Calculated properties

Ti6HfAl (P-6m2)
functional: HSE06
volume: 17.7 Å3/atom

Mo$_{2}$Ru$_{4}$IrAl (R$\bar{3}$m)
functional: PBEsol
volume: 14.1 Å3/atom

IrNiCu (I4mm), at 2.5 GPa
functional: r2SCAN+SOC
volume: 12.1 Å3/atom

Ag$_{2}$HgPbS$_{2}$Se$_{2}$ (Fmm2)
functional: PBEsol
volume: 26.3 Å3/atom

MgAu$_{2}$ZnAl (P3m1)
functional: PET-MAD-S 1.6 (machine-learned potential)
volume: 18.0 Å3/atom

KLi$_{2}$LaP$_{2}$ (P$\bar{3}$m1)
functional: r2SCAN
volume: 23.2 Å3/atom

HfTiPtSe$_{6}$ (P3m1)
functional: HSE06+D3(BJ)
volume: 21.4 Å3/atom

Sr$_{2}$PdPtCd$_{6}$ (Amm2)
functional: HSE06
volume: 25.2 Å3/atom

LiSrAs (P4/nmm)
functional: r2SCAN
volume: 23.3 Å3/atom
observed: LiSrAs (Pnma): volume 23.13 Å³/atom (295 K, diffraction)

KRbAuBr3Cl (Pm)
functional: r2SCAN
volume: 34.8 Å3/atom

PtPdAl$_{2}$ (Fm$\bar{3}$m)
functional: PBEsol
volume: 14.2 Å3/atom

PtTiGeSi (Pmn21)
functional: HSEsol+SOC
volume: 15.5 Å3/atom

Pd$_{10}$CdIn (C2/m)
functional: PET-OMAD-S (machine-learned potential)
volume: 15.2 Å3/atom

HfZrCS (P63mc)
functional: r2SCAN
volume: 15.2 Å3/atom

rock-salt ScAs (Fm-3m)
functional: PBEsol
volume: 19.9 Å3/atom
observed: volume 20.39 Å³/atom (diffraction)

BC8 silicon, at 8 GPa
functional: rSCAN
volume: 17.0 Å3/atom
observed: Si (Ia-3) at ambient pressure: volume 18.26 Å³/atom (diffraction)